First-principles data

We ran r2SCAN+D3(BJ) on CO2 [#62] (at 2 GPa) and found that its calculated minimum direct band gap is 7.550 eV.
We ran r2SCAN meta-GGA on MoF3 [#167] (remark: not the ground state) and found that its ΔH_f is -2.59 eV per atom.
When BeSe [P-3m1] is calculated with r2SCAN+D3(BJ), the cell volume per atom is 18.2 Å^3/atom.
We ran HSE06 hybrid DFT on Ga3Sc4N7 [#160] and found that its calculated minimum direct band gap is 2.353 eV and its harmonic mean of the directional hole effective masses is 0.659 m₀.
When AlBN2 [#115] is calculated with SevenNet-0+D3(BJ) (machine-learned potential), the cell volume per atom is 8.0 Å^3/atom.
When Mo3Ru2Nb4 [#164] is calculated with MACE-MPA-0 (machine-learned potential), the ΔH_f is -0.16 eV per atom.
We ran r2SCAN meta-GGA on ZnPb4S3Se2 [#160] and found that its harmonic mean of the directional hole effective masses is 0.531 m₀.
When BiLiSr [#187] is calculated with HSE06 hybrid DFT, the calculated minimum direct band gap is 0.933 eV, the harmonic mean of the directional hole effective masses is 0.339 m₀, the Voigt–Reuss–Hill shear modulus is 21.54 GPa, the VRH Young's modulus is 52.22 GPa, the C11 is 72.28 GPa and the C12 is 16.78 GPa.
Experiment gives unstrained Lu (P63/mmc) a volume of 29.69 Å³/atom (diffraction). When Lu [#194] (+3% (11-20) biaxial strain) is calculated with rev-vdW-DF2, the cell volume per atom is 28.9 Å^3/atom.
We ran DFT-LDA on Sn4S5 [#87] and found that its C33 is 121.5 GPa, its C44 is 15.05 GPa, its ν (Hill average) is 0.318, its longitudinal sound velocity v_l (polycrystalline) is 4.174 km s⁻¹, its aggregate shear-wave velocity V_S is 2.158 km s⁻¹ and its Debye temperature from elastic constants is 250.1 K.
When Zn2Au2MgSr [#164] is calculated with r2SCAN meta-GGA, the lowest optical phonon frequency at Γ (imaginary shown as negative) is 52.68 cm^-1.
We ran r2SCAN meta-GGA on IrZrGe [#187] and found that its cell volume per atom is 16.8 Å^3/atom.
We ran LDA (VWN) on NiAuIn [Imma] and found that its N(E) within ~0.2 eV of E_F is 0.467 states/eV per atom.
We ran GGA-PBEsol on In4GaP3Bi2 [Imm2] and found that its ΔH_f is -0.05 eV per atom.
When Mg3PtSi3Ge2 [P-62m] is calculated with GGA-PBEsol, the cell volume per atom is 17.0 Å^3/atom.
When WZrNb [#74] is calculated with GGA-PBEsol, the ΔH_f is 0.31 eV per atom.
We ran HSE06 hybrid DFT on GaAlSrB2O7 [#146] and found that its calculated minimum direct band gap is 6.125 eV.
When AlZnRh2 [#225] (uniaxial strain ∥ [001]: +2%) is calculated with GGA-PBEsol, the cell volume per atom is 13.2 Å^3/atom.
We ran GGA-PBEsol on LaNi2Ga [R-3m] and found that its N(E) within ~0.2 eV of E_F is 0.746 states/eV per atom, its Fermi velocity averaged over the Fermi surface is 3.809 10⁵ m/s, its Voigt–Reuss–Hill shear modulus is 34.74 GPa, its VRH Young's modulus is 92.69 GPa, its C11 is 173.5 GPa and its C12 is 70.72 GPa.
When CuPdP [F-43m] is calculated with MACE-MPA-0 (machine-learned potential), the cell volume per atom is 14.9 Å^3/atom.
When IrSrGe2 [#166] (+2.25% (0001) biaxial strain) is calculated with r2SCAN meta-GGA, the N(E) within ~0.2 eV of E_F is 0.648 states/eV per atom, the Fermi velocity averaged over the Fermi surface is 3.996 10⁵ m/s, the E(ε) − E(0) is 14.89 meV/atom and the half-trace of the in-plane stress tensor (compression negative) is 5.073 GPa.
We ran BLYP on Ag3TaTi4 [#123] (remark: doubtful: it includes the strain energy of another functional's geometry) and found that its ΔH_f is 0.07 eV per atom.
When PtRuW2 [#139] is calculated with optB88-vdW, the ΔH_f is -0.16 eV per atom.
When Ti6Nb2VZn3 [Cmmm] (+2.4% biaxial strain in the (001) plane) is calculated with PET-OMat-S (machine-learned potential), the E(ε) − E(0) is 4.032 meV/atom and the half-trace of the in-plane stress tensor (compression negative) is 1.873 GPa.